Computed values

1. rhombohedral CuMg4PdPt2 (space group R-3m): HISS density of states within about 0.2 eV of the Fermi level 0.260 states/eV per atom
2. orthorhombic C2TaV2 (space group Immm), on the lattice of ZrV2C2: r²SCAN+rVV10 density of states within about 0.2 eV of the Fermi level 0.456 states/eV per atom
3. orthorhombic MnNi5RhTa (space group Pmmm), +0.8% uniaxial strain along [010]: MS1 density of states within about 0.2 eV of the Fermi level 0.591 states/eV per atom, spin polarisation near the Fermi level -37.36 %, largest spin moment on one atom 3.814 μB, energy relative to the unstrained cell 0.676 meV/atom, uniaxial stress, positive in tension 2.001 GPa
4. Sc4AuNi2Zn (space group R-3m): r2SCAN density of states within about 0.2 eV of the Fermi level 0.708 states/eV per atom
5. LaNi2Ge (space group Cmcm): PBEsol density of states within about 0.2 eV of the Fermi level 0.760 states/eV per atom
6. tetragonal RuS4Sr2 (space group I4/mmm): r2SCAN density of states within about 0.2 eV of the Fermi level 0.644 states/eV per atom
7. tetragonal Sc8Si (space group I4/mmm): mBEEF density of states within about 0.2 eV of the Fermi level 1.630 states/eV per atom
8. rhombohedral CsDyS2 (space group R-3m), on the lattice of CsLuS2: HSE06 density of states within about 0.2 eV of the Fermi level 0.705 states/eV per atom, spin polarisation near the Fermi level -100 %, largest spin moment on one atom 4.912 μB
9. NaAu3GeTe4 (space group P-43m): r²SCAN+SOC (remark: doubtful) density of states within about 0.2 eV of the Fermi level 0.914 states/eV per atom
10. orthorhombic Ag2Al6MoNi (space group Amm2), at 3 GPa: HISS density of states within about 0.2 eV of the Fermi level 0.161 states/eV per atom
11. tetragonal Ga2PtSiSr (space group I4mm), at 10 GPa: PBEsol density of states within about 0.2 eV of the Fermi level 0.367 states/eV per atom
12. trigonal C4Ti5Zr (space group P3m1): rev-vdW-DF2 density of states within about 0.2 eV of the Fermi level 0.326 states/eV per atom
13. orthorhombic Au3La4Li (space group Pmm2): r2SCAN density of states within about 0.2 eV of the Fermi level 0.846 states/eV per atom
14. Nb2Ru3 (space group I4/mmm): r2SCAN density of states within about 0.2 eV of the Fermi level 0.661 states/eV per atom
15. cubic PdTe (space group Fm-3m): optB88-vdW density of states within about 0.2 eV of the Fermi level 0.656 states/eV per atom, mean Fermi velocity 9.114 10⁵ m/s, shear modulus (Hill average) 24.19 GPa, Young's modulus (Hill average) 66.57 GPa, energy relative to the P63/mmc structure 61.91 meV/atom, Poisson's ratio (Hill average) 0.376
16. L12 Fe3Pt, +1% biaxial strain in the (111) plane: HSE06 density of states within about 0.2 eV of the Fermi level 0.228 states/eV per atom, spin polarisation near the Fermi level -35.06 %, largest spin moment on one atom 3.197 μB [measured: unstrained Fe3Pt (Pm-3m): ordered moment 2.7 μB (for Fe)]
17. hexagonal BIn3N4 (space group P-6m2): LDA density of states within about 0.2 eV of the Fermi level 0.206 states/eV per atom
18. hexagonal CW (space group P-6m2), -2.4% uniaxial strain along [1-100]: LDA density of states within about 0.2 eV of the Fermi level 0.142 states/eV per atom, energy relative to the unstrained cell 11.44 meV/atom, uniaxial stress, positive in tension -15.80 GPa
19. monoclinic CoFe5 (space group P2/m): r2SCAN density of states within about 0.2 eV of the Fermi level 0.493 states/eV per atom, spin polarisation near the Fermi level -49.03 %, largest spin moment on one atom 2.643 μB
20. cubic Fe (space group Fm-3m): WC density of states within about 0.2 eV of the Fermi level 1.606 states/eV per atom, mean Fermi velocity 3.787 10⁵ m/s, spin polarisation near the Fermi level -9.12 %
21. tetragonal Al4RuTi3 (space group P4/mmm), on the lattice of RuCu3Al4: TM density of states within about 0.2 eV of the Fermi level 0.781 states/eV per atom
22. monoclinic Fe2Ni3Pd2 (space group C2/m): PBEsol density of states within about 0.2 eV of the Fermi level 0.970 states/eV per atom, spin polarisation near the Fermi level -70.44 %, largest spin moment on one atom 2.817 μB
23. trigonal AsMn2Rh3 (space group P-3m1), on the lattice of Mn2Rh3Sb: vdW-DF-C09 density of states within about 0.2 eV of the Fermi level 0.622 states/eV per atom, spin polarisation near the Fermi level 11.95 %, largest spin moment on one atom 3.783 μB
24. Co3Ge (space group P63/mmc): MS-PBEl density of states within about 0.2 eV of the Fermi level 0.662 states/eV per atom, spin polarisation near the Fermi level -29.58 %, largest spin moment on one atom 1.396 μB